{"compound": "SnI2", "space_group": "P3m1", "method": "rVV10", "remark": "without LO-TO splitting", "highest Γ-point phonon frequency [cm-1]": 143}
{"compound": "SiGe", "space_group": "#187", "method": "r2SCAN", "remark": "without LO-TO splitting", "highest Γ-point phonon frequency [cm-1]": 471, "experimental value": "Si0.5Ge0.5 (diamond-type random alloy, Fd-3m): highest zone-centre phonon 490 cm⁻¹ (film, 300 K, Raman scattering)"}
{"compound": "NiSi2", "space_group": "Fm-3m", "method": "MACE-MPA-0 (machine-learned potential)", "remark": "without LO-TO splitting", "highest Γ-point phonon frequency [cm-1]": 269}
{"compound": "Pt2Se3Te", "space_group": "#156", "system": "at 1 GPa", "method": "r2SCAN+D3(BJ)", "remark": "without LO-TO splitting", "highest Γ-point phonon frequency [cm-1]": 222}
{"compound": "Ti4O", "space_group": "Pm-3m", "system": "on the lattice of Zr4O", "method": "MACE-MPA-0 (machine-learned potential)", "remark": "without LO-TO splitting", "highest Γ-point phonon frequency [cm-1]": 185}
{"compound": "RbPBr6", "space_group": "#12", "system": "-1.5% biaxial strain in the (001) plane", "method": "r2SCAN", "remark": "without LO-TO splitting", "highest Γ-point phonon frequency [cm-1]": 356}
{"compound": "KC2S2", "space_group": "#139", "method": "r2SCAN", "remark": "without LO-TO splitting", "highest Γ-point phonon frequency [cm-1]": 1474}
{"compound": "Zn2Sn2As3Sb", "space_group": "C2", "system": "-0.8% biaxial strain in the (001) plane", "method": "PET-MAD-S 1.6 (machine-learned potential)", "remark": "without LO-TO splitting", "highest Γ-point phonon frequency [cm-1]": 236}
{"compound": "GaInP2", "space_group": "#8", "method": "MACE-MPA-0 (machine-learned potential)", "remark": "without LO-TO splitting", "highest Γ-point phonon frequency [cm-1]": 336, "experimental value": "GaInP2 (alloy, F-43m): highest zone-centre phonon 372 cm⁻¹ (infrared transmission)"}
{"compound": "W4HfSe10", "space_group": "#164", "method": "rVV10", "remark": "without LO-TO splitting", "highest Γ-point phonon frequency [cm-1]": 248}
{"compound": "SnZnAgRu", "space_group": "#216", "system": "on the lattice of RuRhZnSn", "method": "HSEsol", "remark": "doubtful: differences from other cells or methods may come from unequal k-meshes, smearings or other settings; without LO-TO splitting", "highest Γ-point phonon frequency [cm-1]": 214}
{"compound": "SnMo3", "space_group": "#123", "method": "N12", "remark": "without LO-TO splitting", "highest Γ-point phonon frequency [cm-1]": 247}
{"compound": "GaRhHfMg", "space_group": "#216", "method": "SevenNet-l3i5 (machine-learned potential)", "remark": "without LO-TO splitting", "highest Γ-point phonon frequency [cm-1]": 238}
{"compound": "MgCdO2", "space_group": "#123", "method": "r2SCAN", "remark": "without LO-TO splitting", "highest Γ-point phonon frequency [cm-1]": 508}
{"compound": "Zn6S3Se2Te", "space_group": "#156", "system": "+0.75% biaxial strain in the (0001) plane", "method": "HSE06", "remark": "without LO-TO splitting", "highest Γ-point phonon frequency [cm-1]": 328}
{"compound": "HgZnCu2Pt8", "space_group": "#139", "method": "r2SCAN", "remark": "without LO-TO splitting", "highest Γ-point phonon frequency [cm-1]": 228}
{"compound": "ZrHf3Y4Sb4", "space_group": "#12", "method": "PET-OMat-S (machine-learned potential)", "remark": "without LO-TO splitting", "highest Γ-point phonon frequency [cm-1]": 196}
{"compound": "ZnLiRbF6", "space_group": "#149", "system": "on the lattice of RbLiHgF6", "method": "PET-MAD-S 1.6 (machine-learned potential)", "remark": "without LO-TO splitting", "highest Γ-point phonon frequency [cm-1]": 461}
{"compound": "AgSrSi3", "space_group": "#107", "system": "+1.2% biaxial strain in the (110) plane", "method": "PET-MAD-S 1.6 (machine-learned potential)", "remark": "without LO-TO splitting", "highest Γ-point phonon frequency [cm-1]": 343}
{"compound": "CaAuHg3", "space_group": "I4mm", "method": "PET-OMat-S (machine-learned potential)", "remark": "without LO-TO splitting", "highest Γ-point phonon frequency [cm-1]": 131}
{"compound": "Ag2HgSiSeTe3", "space_group": "Cm", "method": "PBEsol", "remark": "without LO-TO splitting", "highest Γ-point phonon frequency [cm-1]": 379}
{"compound": "NiSbO2", "space_group": "#20", "system": "+1% uniaxial strain along [100]", "method": "MACE-MPA-0 (machine-learned potential)", "remark": "doubtful: it relaxed to a cell whose proportions differ from the given one's by over 8%; without LO-TO splitting", "highest Γ-point phonon frequency [cm-1]": 518}
{"compound": "Pt2YCa", "space_group": "#123", "method": "r2SCAN", "remark": "without LO-TO splitting", "highest Γ-point phonon frequency [cm-1]": 234}
{"compound": "MoSbAs", "space_group": "#12", "method": "r2SCAN", "remark": "without LO-TO splitting", "highest Γ-point phonon frequency [cm-1]": 261}